PW91 predicts that MnFe2 (space group Fmmm) (+3% shear strain between [001] and [100]) has a density of states within about 0.2 eV of the Fermi level of 1.089 states/eV per atom, a mean Fermi velocity of 2.992 10⁵ m/s, a spin polarisation near the Fermi level of 51.58 %, a largest spin moment on one atom of 2.285 μB, an energy relative to the unstrained cell of 4.204 meV/atom and a shear stress of 3.779 GPa.
SevenNet-0+D3(BJ) (machine-learned potential) gives AgBF4 (space group Cmcm) a volume of 13.7 Å³/atom. Experiment gives AgBF4 (Pnma) a volume of 12.09 Å³/atom (diffraction).
GGA-PBE gives HfNbTi2O8 (space group Cm) (+0.75% biaxial strain in the (001) plane) an energy relative to the unstrained cell of 1.412 meV/atom and a mean in-plane stress, positive in tension of 2.284 GPa.
GGA-PBE gives HfTiSi2O8 (space group I-4m2) (on the lattice of HfSnSi2O8) a mean distance to the nearest neighbour of 1.739 Å and a mean distance from the Ti site to its 8 nearest neighbours of 2.178 Å.
GGA-PBE gives CdZnSeTe (space group P3m1) (+3% biaxial strain in the (10-10) plane, other dimensions held) an energy relative to the unstrained cell of 15.40 meV/atom and a mean in-plane stress, positive in tension of 2.713 GPa.
GGA-PBE gives Pd2GaAl3 (space group Fmm2) a computed band gap of 0.00 eV.
PET-OMat-S (machine-learned potential) predicts that Fe2Co3Au3 (space group Pmmm) has a bulk modulus of 163 GPa.
rigid-ion Morse (force field) gives BaSrZrSnO6 (space group F-43m) (+3% uniaxial strain along [001]) an energy relative to the unstrained cell of 9.804 meV/atom and a uniaxial stress, positive in tension of 7.045 GPa.
GGA-PBE predicts that Zr2GeSiO8 (space group Cmm2) has a volume of 11.0 Å³/atom.
LDA gives TaP (space group P-6m2) a lowest optical phonon at the zone centre (negative if imaginary) of 349.6 cm⁻¹.
PET-OMat-S (machine-learned potential) gives GdAgGe (space group P-62m) (-0.8% biaxial strain in the (0001) plane) a volume of 21.4 Å³/atom. In experiments on unstrained GdAgGe (P-62m), the volume is 20.92 Å³/atom (diffraction).
LDA gives In4C2Ge (space group R3m) (at 8 GPa) a volume of 17.6 Å³/atom.
GGA-PBE predicts that Ga3NPAs (space group P3m1) (-1.2% biaxial strain in the (11-20) plane) has a volume of 18.4 Å³/atom.
Stillinger-Weber (force field) predicts that coloradoite (HgTe) (+0.8% uniaxial strain along [110]) has a volume of 33.8 Å³/atom. When unstrained HgTe (F-43m) is measured, the volume is 34.01 Å³/atom (diffraction).
GW (G0W0 from PBE) gives CdBeSSe (space group Pmm2) a computed smallest direct gap of 2.564 eV.
SevenNet-l3i5 (machine-learned potential) predicts that In3AlSb4 (space group Pm) (-1% uniaxial strain along [100]) has an energy relative to the unstrained cell of 0.408 meV/atom and a uniaxial stress, positive in tension of -0.372 GPa.
MACE-MPA-0 (machine-learned potential) predicts that BaSrZrHfO6 (space group F-43m) has a formation energy of -3.44 eV/atom.
optB88-vdW predicts that Li6S2HBr (space group C2) (on the lattice of Li6S2HI) has a computed band gap of 3.53 eV.
PET-OMat-S (machine-learned potential) predicts that ZrSiC2 (space group P63mc) has a bulk modulus of 162 GPa.
LDA predicts that TiCl2 (space group P-3m1) (at 0.5 GPa) has a volume of 17.6 Å³/atom.
GGA-PBE gives ZrTiSi2 (space group Pmn2_1) a longest distance from Si to its first shell of neighbours of 2.950 Å.
LDA predicts that a sheet of Bi3SbTe6 (+2% biaxial strain in its plane) has an ionization potential of 5.37 eV.
LDA predicts that WMoO4 (space group Cm) (at 3 GPa) (remark: doubtful) has an electron effective mass of 0.61 m_e.
GGA-PBEsol gives V2HfMoO8 (space group Cmmm) a computed band gap of 0.00 eV.
RPBE predicts that NaSnP (space group P6_3mc) has a volume of 27.6 Å³/atom.
SevenNet-l3i5 (machine-learned potential) predicts that SrPbHf2O6 (space group P4/mmm) (remark: without LO-TO splitting) has a highest zone-center phonon of 734 cm-1.
GGA-PBE predicts that Ga3AlO6 (space group R32) (R32 order with 50% unlike pairs) (remark: doubtful: it includes the strain energy of another functional's geometry) has an energy relative to the R3 order of 6.519 meV/atom.
PET-OMat-S (machine-learned potential) predicts that CdMg3O4 (space group P3m1) has a shear modulus (Hill average) of 39.74 GPa, a Young's modulus (Hill average) of 105.9 GPa, an elastic constant C11 of 157.1 GPa, an elastic constant C12 of 76.29 GPa, an elastic constant C13 of 79.77 GPa and an elastic constant C33 of 163.3 GPa.
PET-MAD-S 1.6 (machine-learned potential) gives HfZrC2 (space group P4/mmm) (-3.6% uniaxial strain along [001], other dimensions held) (remark: without LO-TO splitting) a highest zone-center phonon of 614 cm-1.
MACE-MPA-0 (machine-learned potential) predicts that CoAg (space group P-6m2) (-3% biaxial strain in the (11-20) plane, other dimensions held) has an energy relative to the unstrained cell of 25.89 meV/atom and a mean in-plane stress, positive in tension of -10.20 GPa.
PET-MAD-S 1.6 (machine-learned potential) predicts that SbVC2 (space group P6_3mc) has a formation energy of 0.70 eV/atom.
GGA-PBE gives SrPd2As2 (space group I4/mmm) (at 4 GPa) a lowest optical phonon at the zone centre (negative if imaginary) of 33.42 cm⁻¹.